DFT results

Compound  Space group  Case  Theory  Result  experimental value
NaNbO3  R3c  -  DFT-PBEsol  average volume per atom 12.0 Å³/atom  volume 11.93 Å³/atom (84 K, diffraction)
Ni2In-type FeNiGe  -  -  DFT-PBE  average volume per atom 12.3 Å³/atom  -
CdPbS2  R3m  -  PET-OMAD-S (machine-learned potential)  lowest zone-centre optic mode frequency (negative when imaginary) 18.28 cm-1  -
Ba2YNbO6  Fm-3m  -  DFT-PBEsol  average volume per atom 14.9 Å³/atom  volume 14.99 Å³/atom (diffraction)
RbNaH2O2  Pm  -  PBE0  calculated smallest valence-to-conduction band gap at the same k-point 4.873 eV  -
YPd2Si2  I4/mmm  on the lattice of YNi2Si2  PET-MAD-S 1.6 (machine-learned potential)  stiffness matrix element C44 119.4 GPa; Poisson's ratio from the Hill-averaged bulk and shear moduli 0.335; polycrystalline longitudinal sound velocity 6.513 km/s; speed of sound (shear waves, polycrystal) 3.243 km/s; elastic-constant Debye temperature TD 441.4 K  -
Sr2CoMnO5  P4/mmm  +1.2% uniaxial strain along [001]  BLYP  average DOS within approximately ±0.2 eV of the Fermi level 0.660 states/eV per atom; spin polarization P close to the Fermi level -72.99 %; maximum site-projected spin moment 2.908 Bohr magnetons  -
MgSnO2  P4mm  -  PBE0@PBE  calculated VBM–CBM gap 2.93 eV  -